1. Mo2SSe3 (space group P-3m1): PBE+D3(BJ) mean atomic volume 19.1 Å³/atom
2. PtNiGe (space group I-4m2): GGA-PBE mean atomic volume 15.5 Å³/atom
3. Cu2PbGeSe4 (space group I-4): GGA-PBE mean atomic volume 26.2 Å³/atom
4. BaCaSi4 (space group P2/m): GGA-PBE mean atomic volume 23.9 Å³/atom
5. Cu2Sb2Te5 (space group P-3m1): PBE+D3(BJ) mean atomic volume 25.5 Å³/atom
6. pyrite-type ZnSe2 (space group Pa-3), -3% uniaxial strain along [110]: GGA-PBEsol mean atomic volume 20.0 Å³/atom
7. WGe2 (space group I4/mmm), pressure: 4.5 GPa: r²SCAN mean atomic volume 14.7 Å³/atom
8. Ba2SbTaO6 (space group Fm-3m): DFT-LDA mean atomic volume 14.8 Å³/atom
9. Hf2TiN3 (space group C2/m), Immm order: PET-OMAD-S (machine-learned potential) mean atomic volume 10.7 Å³/atom
10. SiTi3Se8 (space group P-4m2), at 1 GPa: DFT-LDA mean atomic volume 19.9 Å³/atom
11. TaW2MoSe8 (space group Pmm2): r²SCAN+rVV10 mean atomic volume 21.1 Å³/atom
12. TiSiO4 (space group C2), under biaxial strain of +1% in the (001) plane: CHGNet 0.3.0 (machine-learned potential) mean atomic volume 21.0 Å³/atom
13. TiTa2NbRu4 (space group Cmmm), pressure: 16 GPa: PET-OMAD-S (machine-learned potential) mean atomic volume 14.3 Å³/atom
14. antifluorite Rb2S (space group Fm-3m), pressure: 1.5 GPa: PET-MAD-S 1.6 (machine-learned potential) mean atomic volume 36.2 Å³/atom [experiment: Rb2S (Fm-3m) at ambient pressure: volume = 37.31 Å³/atom (diffraction)]
15. SnH (space group P42/mmc): PBE+rVV10L mean atomic volume 16.5 Å³/atom
16. In2Ga2AlP5 (space group Cm), under biaxial strain of +2% in the (010) plane: GFN1-xTB (tight binding) mean atomic volume 24.0 Å³/atom
17. Cd2InGa3O8 (space group R-3m), under biaxial strain of -1.2% in the (0001) plane: GGA-PBEsol mean atomic volume 11.9 Å³/atom
18. h-BN (space group P63/mmc), under biaxial strain of +2% in the (0001) plane: DFT-LDA mean atomic volume 9.1 Å³/atom [experiment: unstrained BN (P63/mmc): volume = 9.04 Å³/atom (diffraction)]
19. C49 TiSi2 (space group Cmcm), +1.5% uniaxial deformation along [010]: PET-OMat-S (machine-learned potential) mean atomic volume 14.5 Å³/atom [experiment: unstrained TiSi2 (Fddd): volume = 14.14 Å³/atom (diffraction)]
20. Cs3BrI2 (space group P4/mmm): DFT-LDA mean atomic volume 40.9 Å³/atom
21. Y3Sc4GaN8 (space group Pmmm), -1% uniaxial strain along [100]: PET-MAD-S 1.6 (machine-learned potential) mean atomic volume 12.4 Å³/atom
22. Re3B (space group Cmcm), -0.8% uniaxial deformation along [100]: PET-OMat-S (machine-learned potential) mean atomic volume 12.6 Å³/atom [experiment: unstrained Re3B (Cmcm): volume = 12.21 Å³/atom (diffraction)]
23. Pt (space group Fm-3m): GGA-PBE mean atomic volume 15.7 Å³/atom [experiment: volume = 15.08 Å³/atom (diffraction)]
24. Pb2FeBiO6 (space group P4/mmm): GGA-PBEsol mean atomic volume 13.6 Å³/atom